- monoclinic Zr3TaSe8 (P2/m, No. 10): OFR2 average DOS within approximately ±0.4 eV of the Fermi level 0.311 states/eV per atom
- trigonal Ti3Ru4Ni2Al3 (P-3m1, No. 164), P-3m1 order with 33% unlike pairs: WC average DOS within approximately ±0.4 eV of the Fermi level 0.449 states/eV per atom, maximum local spin moment 0.002 μ_B
- hexagonal Zr3PtPdNiGa3 (P-62m, No. 189): PBEsol average DOS within approximately ±0.4 eV of the Fermi level 0.428 states/eV per atom
- trigonal NbTeSe (P-3m1, No. 164): rVV10 average DOS within approximately ±0.4 eV of the Fermi level 0.636 states/eV per atom, G_H 21.98 GPa, aggregate Young's modulus Y (VRH) 55.50 GPa, c11 102.1 GPa, c12 25.49 GPa, c13 19.69 GPa
- cubic RhCoAl2 (Pm-3m, No. 221): WC average DOS within approximately ±0.4 eV of the Fermi level 0.376 states/eV per atom, spin polarisation of the electronic states near the Fermi level 7.97 %, maximum local spin moment 0.340 μ_B
- triclinic FeCo3Pd (P-1, No. 2), +1.5% uniaxial strain along [010], other dimensions held: PBEsol average DOS within approximately ±0.4 eV of the Fermi level 1.056 states/eV per atom, spin polarisation of the electronic states near the Fermi level -59.34 %, maximum local spin moment 2.720 μ_B, strain energy E_s 2.891 meV per atom, axial stress under uniaxial loading (tensile positive) 5.118 GPa
- monoclinic Zr3TaC2 (C2/m, No. 12): r2SCAN average DOS within approximately ±0.4 eV of the Fermi level 0.557 states/eV per atom
- orthorhombic MnFePtNi (Pmmm, No. 47), at 4.5 GPa: TPSS average DOS within approximately ±0.4 eV of the Fermi level 0.806 states/eV per atom, maximum local spin moment 3.180 μ_B
- tetragonal LaFeNb2O7Br (P4/mmm, No. 123): v2-sregTM average DOS within approximately ±0.4 eV of the Fermi level 0.136 states/eV per atom, spin polarisation of the electronic states near the Fermi level -55.61 %, maximum local spin moment 3.566 μ_B
- CaRuCuSi2 (C2): vdW-DF2 average DOS within approximately ±0.4 eV of the Fermi level 0.469 states/eV per atom
- monoclinic W2Te (C2/m, No. 12): MVS average DOS within approximately ±0.4 eV of the Fermi level 0.482 states/eV per atom
- rhombohedral Sn2Si5C4Ge3 (R3m, No. 160), at 1 GPa: r2SCAN+rVV10 average DOS within approximately ±0.4 eV of the Fermi level 0.174 states/eV per atom
- PtPd2Cu9 (P4/mmm): PBEsol average DOS within approximately ±0.4 eV of the Fermi level 0.432 states/eV per atom
- tetragonal V2Co4PtGeSi4 (I4mm, No. 107), at 10 GPa: SOGGA average DOS within approximately ±0.4 eV of the Fermi level 0.688 states/eV per atom, spin polarisation of the electronic states near the Fermi level 7.54 %, maximum local spin moment 0.395 μ_B
- trigonal GaB5P6 (P3m1, No. 156), +3% biaxial strain in the (10-10) plane: HSEsol average DOS within approximately ±0.4 eV of the Fermi level 0.040 states/eV per atom
- tetragonal Zr2Nb2AlGa (P4mm, No. 99): PBEsol average DOS within approximately ±0.4 eV of the Fermi level 0.861 states/eV per atom, relative energy E_rel (reference: P4/nmm ordering) 1.661 meV per atom
- trigonal Ir2CoPdSi2 (P3m1, No. 156): r2SCAN+rVV10 average DOS within approximately ±0.4 eV of the Fermi level 0.486 states/eV per atom, spin polarisation of the electronic states near the Fermi level -22.57 %, maximum local spin moment 1.611 μ_B
- Ca3MnBi2O9 (P-3m1): r2SCAN average DOS within approximately ±0.4 eV of the Fermi level 0.082 states/eV per atom, spin polarisation of the electronic states near the Fermi level 7.49 %, maximum local spin moment 2.876 μ_B
- triclinic Al5Ga3P4As4 (P1, No. 1): HSE06 average DOS within approximately ±0.4 eV of the Fermi level 0.217 states/eV per atom
- In5AlP3Sb3 (Amm2), +0.8% uniaxial strain along [010]: r2SCAN average DOS within approximately ±0.4 eV of the Fermi level 0.342 states/eV per atom, strain energy E_s 0.598 meV per atom, axial stress under uniaxial loading (tensile positive) 0.888 GPa
- cubic quadruple perovskite LaMn7O12: PBEsol average DOS within approximately ±0.4 eV of the Fermi level 0.440 states/eV per atom, spin polarisation of the electronic states near the Fermi level -21.18 %, maximum local spin moment 3.766 μ_B [measured: LaMn7O12 (C2/m): ordered moment 3.86 μB (for Mn, the largest, on the A-site manganese, at 1.5 K, by neutron diffraction, on a powder)]
- tetragonal ZrTa2Fe3 (P4/mmm, No. 123), spins alternating (110) planes: r2SCAN+SOC average DOS within approximately ±0.4 eV of the Fermi level 0.738 states/eV per atom, maximum local spin moment 1.281 μ_B, max. abs. orbital moment on a single atom 0.029 μ_B
- monoclinic Nb4Co3Ni3Cu2 (Pm, No. 6), +1.6% biaxial strain in the (001) plane, other dimensions held: PBEsol average DOS within approximately ±0.4 eV of the Fermi level 1.282 states/eV per atom, strain energy E_s 10.42 meV per atom, mean in-plane normal stress in the tension-positive convention 7.901 GPa
- orthorhombic Mn3Al2B2 (Cmmm, No. 65), no spin: LDA average DOS within approximately ±0.4 eV of the Fermi level 0.888 states/eV per atom